Simulation summary

We ran HSE06 on hexagonal LaCmBr3Cl3 (space group P-6, no. 174) (+3% uniaxial strain along [11-20]) and found that its magnetic moment per atom is 0.88 μB per atom. When cubic Mn3Ir (space group Pm-3m, no. 221) is calculated with rSCAN, the magnetic moment per atom is 3.04 μB per atom. We ran r2SCAN on CoNi3 (space group I4/mmm) and found that its magnetic moment per atom is 1.03 μB per atom. Experimentally, Co0.25Ni0.75 (alloy, fcc, Fm-3m) has a saturation moment per atom of 0.876 μB (298 K). When tetragonal UPtP2 (space group P4/nmm, no. 129) is calculated with PBEsol, the magnetic moment per atom is 0.16 μB per atom. We ran r2SCAN on tetragonal EuPtGe3 (space group I4mm, no. 107) and found that its magnetic moment per atom is 1.36 μB per atom. When EuPtGe3 (I4mm) is measured, the saturation moment per atom is 1.3 μB (BaNiSn3-type tetragonal, single crystal, in a saturating field, 1.85 K, magnetisation). We ran PBEsol on tetragonal CrNi2AuN (space group P4/mmm, no. 123) (remark: not the ground state) and found that its magnetic moment per atom is 0.51 μB per atom. We ran PBEsol on Ti2Nb3CrN6 (space group P3m1) (on the lattice of Hf2Nb3CrN6) and found that its magnetic moment per atom is 0.20 μB per atom. When orthorhombic Mn2N (space group Pnnm, no. 58) (+1% biaxial strain in the (001) plane) is calculated with HSE06, the magnetic moment per atom is 2.13 μB per atom. We ran HSE06 on orthorhombic MnFeSn (space group Pnma, no. 62) (-3.6% biaxial strain in the (001) plane, other dimensions held) and found that its magnetic moment per atom is 2.05 μB per atom. We ran PBEsol+SOC on tetragonal RuFeCoGa (space group P4/nmm, no. 129) and found that its magnetic moment per atom is 1.03 μB per atom. We ran MVS on tetragonal Fe3B (space group I-42m, no. 121) (-1.2% biaxial strain in the (100) plane) and found that its magnetic moment per atom is 1.76 μB per atom. When trigonal Co2Mg3 (space group P-3m1, no. 164) (on the lattice of Co2In3) is calculated with PBEsol, the magnetic moment per atom is 0.40 μB per atom. We ran rMS-RPBEl on monoclinic PbCr2O5 (space group P2_1/m, no. 11) (remark: not the ground state) and found that its magnetic moment per atom is 0.00 μB per atom. We ran PBEsol on cubic NpMn2 (space group Fd-3m, no. 227) (remark: doubtful) and found that its magnetic moment per atom is 0.18 μB per atom. Measurements on NpMn2 (cubic Laves phase (MgCu2 type), Fd-3m) find a saturation moment per atom of 0.13 μB (magnetization). When tetragonal UAsS (space group I4/mmm, no. 139) is calculated with r2SCAN, the magnetic moment per atom is 0.80 μB per atom. When UAsS (P4/nmm) is measured, the saturation moment per atom is 0.39 μB (4.2 K, spontaneous moment from easy-axis magnetisation). We ran HSE06 on rhombohedral Y3Co7Ni2 (space group R-3m, no. 166) and found that its magnetic moment per atom is 1.00 μB per atom.